DFT results

Task: estimate the r²SCAN+rVV10 with independent particles and r²SCAN+rVV10's gap result for GaAlSb2 (R3m).
Answer: electronic permittivity by independent particles 12.78 and spread of the onset of absorption between polarisations 0.21 eV

Q: What does linear response in PBEsol give for PdCuBe2 (P4/mmm)?
A: The electron-phonon coupling λ is 0.36.

Q: What does r²SCAN+rVV10 give for InTa2S4 (R-3m)?
A: The energy of formation is -1.10 eV/atom.

Task: estimate the r²SCAN+D4 result for I-Cu2WSe4.
Answer: density-of-states mass of the electrons 2.61 mₑ, electrons' least distance to the next band, among the states near their edge 0.00 eV, electron mass in the lightest direction 1.46 mₑ, electron mass in the heaviest direction 3.70 mₑ, electrons' distance to the next band at their edge 0.04 eV and density-of-states mass of the holes 2.83 mₑ

Measurements on ZnN4H8Cl2 (C2/m) find a volume of 9.44 Å³/atom (diffraction).
Task: estimate the r²SCAN+D4 result for ZnN4H8Cl2 (C2/m).
Answer: volume 9.3 Å³/atom

Task: estimate the r²SCAN+rVV10, for the best-conducting or the mean polarisation result for LuCd2 (P6/mmm) (wavelength: 550, thickness: 10).
Answer: energy of the lowest plasmon for the best-conducting or the mean polarisation 5.30 eV

Task: estimate the r2SCAN meta-GGA result for CsNaPb2Te3 (R3m).
Answer: volume 38.3 Å³/atom

Q: What does r²SCAN+rVV10 give for CsW4S8 (P-6m2)?
A: The energy of formation is -0.92 eV/atom.

Task: estimate the r²SCAN+rVV10 result for ZnAu2Cl4 (I-4).
Answer: density 6.08 g/cm³, energy above competing phases 234 meV/atom and cohesive energy 2.64 eV/atom

Task: estimate the r2SCAN meta-GGA result for Ta2WOs (Fm-3m).
Answer: energy of formation -0.35 eV/atom

Task: estimate the r²SCAN+rVV10 result for Th2GeN2Se2 (R-3m).
Answer: theoretical band gap 1.81 eV

Experiment gives MoSe2 (P63/mmc) a smallest direct gap of 1.69 eV (2H, single crystal, 77 K, A exciton series limit, E perpendicular to c, exciton absorption series).
Q: What does HSE06 hybrid DFT give for 2H-MoSe2?
A: The theoretical least direct gap is 1.72 eV.